Simulation summary

Calculations on a sheet of TiAsCl (P3m1, trigonal) (2L) with PBE+D3(BJ) yield a ⟨d_NN⟩ of 2.506 Å, a vertical height h between the lowest and highest atoms of 9.030 Å and a mean layer spacing of 5.960 Å.
With HSE06@PBE, we obtain for a sheet of In2SeS (R3m, rhombohedral) (1L) (remark: doubtful) a valence band maximum below the vacuum level of 6.80 eV.
Calculations on the ScNbSi2 (100) surface (Pmn21, orthorhombic) (3.7 Å thick) with PBEsol yield a surface energy of 2.01 J/m².
Calculations on the Be2GaTi3 (10-10) surface (P-3m1, trigonal) (14.6 Å thick) with PBEsol yield a surface energy of 2.19 J/m².
Calculations on WMoS2Te2 (Cm) with LDA (remark: doubtful) yield a CBM effective mass of 0.54 m₀.
With PBEsol, we obtain for wurtzite ZnO (P63mc) a volume per atom of 11.8 Å³ per atom. In the lab, it shows a volume of 11.90 Å³/atom (293 K, diffraction).
With PBE+D3(BJ), we obtain for NaSbSeTe (Pmn21, orthorhombic) an enthalpy of formation of -0.55 eV/atom.
With rev-vdW-DF2, we obtain for the ZnTi4As4Se (001) surface (I4/mmm, tetragonal) (10.1 Å thick) (remark: doubtful: it includes the strain energy of another functional's geometry) a surface energy of 0.61 J/m².
Calculations on the MnFe (110) surface (P4/mmm, tetragonal) (5.1 Å thick) with PBEsol (remark: doubtful) yield a density of states within about 0.2 eV of the Fermi energy of 2.392 states/eV per atom.
With PBE, we obtain for the (110) surface of HfZrCrN3 (I4mm) (6.7 Å film) a work function of 2.64 eV.
Calculations on Ni2TlS2 (I4/mmm, tetragonal) with r2SCAN yield a density of states within about 0.2 eV of the Fermi energy of 0.859 states/eV per atom.
With PBEsol, we obtain for Al2PAs (Cm, monoclinic) a length of lattice vector a of 20.46 Å, a length of lattice vector b of 3.940 Å, a c lattice constant of 6.823 Å and a lattice angle β of the conventional cell of 109.5 degrees.
With LDA, we obtain for the wurtzite GaP (10-10) surface (13.4 Å thick) an electron affinity (EA) of 4.08 eV. When GaP (F-43m) is measured, the electron affinity is 4 eV (300 K).
Calculations on A15 Nb3Ge (Pm-3n) with WC (remark: doubtful) yield a density of states within about 0.4 eV of the Fermi energy of 1.033 states/eV per atom.
With LDA, we obtain for the EuRh2As2 (100) surface (I4/mmm, tetragonal) (4.0 Å thick) (remark: doubtful: it includes the strain energy of another functional's geometry) a surface energy of 1.32 J/m².
Calculations on Se substituting for O (next to 2 Nb and 1 W) in Nb2WVO8 (P2/m) (1 in 16) with r2SCAN (remark: doubtful: it includes the strain energy of another functional's geometry) yield a ΔE_sub of 5.60 eV.
With PBE+D3(BJ), we obtain for a Ge_B center in B2S2Te (I41md, tetragonal) (1 in every 12 substituted) (remark: doubtful: the moment doesn't fit the electron count, so bands are partly filled on this k-mesh) a total magnetization of the cell of 0.844 μ_B and a largest atomic spin magnetic moment of 0.172 μ_B.
With PBEsol, we obtain for a (010) film of WRuO4 (approximately 14 Å in thickness, {110}-oriented with respect to the parent tetragonal axes) a theoretical VBM–CBM gap of 0.00 eV.
Calculations on SrPbTiSnO6 (F-43m) with PBE+U (remark: doubtful) yield a direction-averaged hole mass m_h (harmonic mean) of 1.355 m₀.
With vdW-DF, we obtain for the MgCdS2 (11-20) surface (R3m, rhombohedral) (4.1 Å thick) an electron affinity (EA) of 3.28 eV.
With PBE, we obtain for a (110) film of InP (about 8 Å thick) a valence band maximum below the vacuum level of 5.24 eV.
Calculations on In2Ga2As3Sb (Pmm2, orthorhombic) with LDA yield an enthalpy of formation of -0.19 eV/atom.
With PBEsol, we obtain for a N_O center (site 3 of 4) in Ge3SiO8 (P2/m, monoclinic) (6.25% N doping) a total magnetization of the cell of 0.998 μ_B and a largest atomic spin magnetic moment of 0.538 μ_B.
Calculations on PtGe2 (Pnnm) with RPBE (remark: doubtful: it includes the strain energy of another functional's geometry) yield an enthalpy of formation of -0.21 eV/atom.